First-principles data

Ge5S2Se3SnTe (Cm) by HSE06 hybrid DFT (remark: doubtful: it includes the strain energy of another functional's geometry) → formation energy -0.14 eV per atom
AgMnAuAsTe4 (I-4) by LAK (remark: doubtful: it includes the strain energy of another functional's geometry) → formation energy -0.14 eV per atom
GaO2SbSe (P4mm) by HSE06 hybrid DFT → formation energy -1.13 eV per atom
Cd3Hg2Se4Te (R3m) by r2SCAN meta-GGA → formation energy -0.51 eV per atom
AlInSe2 (Cm) by PET-OMAD-S (machine-learned potential) → formation energy -0.62 eV per atom
C7Ge5Si2 (R3m) by TM (remark: doubtful: it includes the strain energy of another functional's geometry) → formation energy 0.52 eV per atom
Nb4Pd3 (P6/mmm) by RPA@r2SCAN → formation energy -0.23 eV per atom
Cu2WS5 (C2/m) by DFT (PBEsol) → formation energy -0.17 eV per atom
HInOSe (P2_1/m) by r2SCAN meta-GGA → formation energy -1.08 eV per atom
In2GaAlSb4 (Amm2) by MACE-MPA-0 (machine-learned potential) → formation energy -0.14 eV per atom
InAl2Ga2Sb3As2 (Cm) by SevenNet-l3i5 (machine-learned potential) → formation energy -0.22 eV per atom
Na2GeMoN4 (I-4) by r2SCAN meta-GGA → formation energy -0.45 eV per atom
Ga2AlB2As5 (R3m), R3m order with 30% unlike pairs by DFT (PBEsol) → formation energy -0.02 eV per atom
Lu3PBi2 (P-3m1) by r2SCAN meta-GGA → formation energy -1.16 eV per atom
Sc3PbO (Pm-3m) by RPA@r2SCAN → formation energy -1.43 eV per atom
K2NiCl4 (I4/mmm) by r2SCAN meta-GGA → formation energy -1.72 eV per atom
CeMgP2Pt2 (P-3m1) by HSE06 hybrid DFT → formation energy -1.19 eV per atom
B4CrMn (P6/mmm) by HSE06 hybrid DFT (remark: doubtful) → formation energy -0.19 eV per atom
Cs3O4Sb (Imm2) by SevenNet-l3i5+D3(BJ) (machine-learned potential) → formation energy -1.60 eV per atom
NbPt6Zn (Amm2) by r2SCAN meta-GGA → formation energy -0.61 eV per atom
CrHf4N5 (R-3m) by BEEF-vdW → formation energy -1.42 eV per atom
AlHg2NaS4 (I-42m) by PET-OMat-S (machine-learned potential) → formation energy -0.67 eV per atom
Cs2MnI6 (Fm-3m) by r2SCAN meta-GGA → formation energy -1.24 eV per atom
Ir2MgTa (P4/mmm) by optPBE-vdW → formation energy -0.57 eV per atom
Ag2MnSb2Se6 (C2), C2 configuration, 44% heteroatomic pairs by vdW-DF2 (remark: doubtful: it includes the strain energy of another functional's geometry) → formation energy -0.14 eV per atom
Li2Se3Si (Cc) by PET-OMat-S+D3(BJ) (machine-learned potential) → formation energy -0.88 eV per atom
InNi5 (P-62m) by SevenNet-0 (machine-learned potential) → formation energy -0.04 eV per atom
As2BaCaSn (Cmc2_1) by PET-MAD-S 1.6 (machine-learned potential) → formation energy -1.04 eV per atom
HfTiGe (P-62m) by DFT-LDA (remark: doubtful: it includes the strain energy of another functional's geometry) → formation energy -0.75 eV per atom
rhombohedral KNbO3 (R3m) by DFT (PBEsol) → formation energy -2.62 eV per atom [observed: KNbO3 (orthorhombic perovskite, Amm2): formation enthalpy = -1336 kJ/mol (powder, 298 K, oxide melt solution calorimetry with thermochemical cycle)]
Pt2CoAl3 (P4/mmm) by OFR2 (remark: doubtful: it includes the strain energy of another functional's geometry) → formation energy -0.81 eV per atom
C2Hf3In2Zr (P-3m1), P-3m1 configuration, 17% heteroatomic pairs by r2SCAN meta-GGA → formation energy -0.87 eV per atom